First-principles data

With HSE06@PBE, we obtain for GaAlN2 [P3m1] a calculated direct gap Eg,dir of 3.992 eV.
With PBE+U, we obtain for ScCuOTe [Pmm2] a calculated VBM–CBM gap of 0.00 eV.
With SevenNet-l3i5+D3(BJ) (machine-learned potential), we obtain for 3R-WS2 [R3m] (+1% biaxial strain in the (10-10) plane) (remark: without LO-TO splitting) a maximum zone-center phonon frequency (no LO-TO splitting) of 436 cm^-1. Experimentally, unstrained WS2 (P63/mmc) has a highest zone-centre phonon of 438.3 cm⁻¹ (powder, 300 K, infrared reflectance).
With GFN1-xTB (tight binding), we obtain for GeSi2 [P3m1] an incompressibility of 80 GPa.
With AM05, we obtain for ZrGeSi2O8 [C2/m] (at 8 GPa) an effective mass of electrons of 1.03 m0.
With PBE, we obtain for Ni3PbSn [R-3m] an E_form of -0.06 eV/atom.
With HSE06, we obtain for Li4MnCo3O8 [R-3m] a net magnetic moment μ of 0.12 μB per atom.
With SCAN, we obtain for CsCl-type HgMn [Pm-3m] a calculated VBM–CBM gap of 0.00 eV. When HgMn (Pm-3m) is measured, the band gap is 0 eV (metallic, no gap).
With PBEsol, we obtain for CePd2Si2 [I4/mmm] a net magnetic moment μ of 0.05 μB per atom.
With PBEsol, we obtain for SnPbSi14 [P-42m] a cell volume per atom of 21.8 Å³/atom.
With GFN1-xTB (tight binding), we obtain for Sn5Ge7Si4 [P3m1] (+4.5% shear strain between [1-100] and [11-20]) an E_strained − E_unstrained of 3.418 meV/atom and a τ of 0.905 GPa.
With MS2, we obtain for Ta3As5 [P4/mmm] an average DOS within approximately ±0.2 eV of the Fermi level of 0.705 states/eV per atom.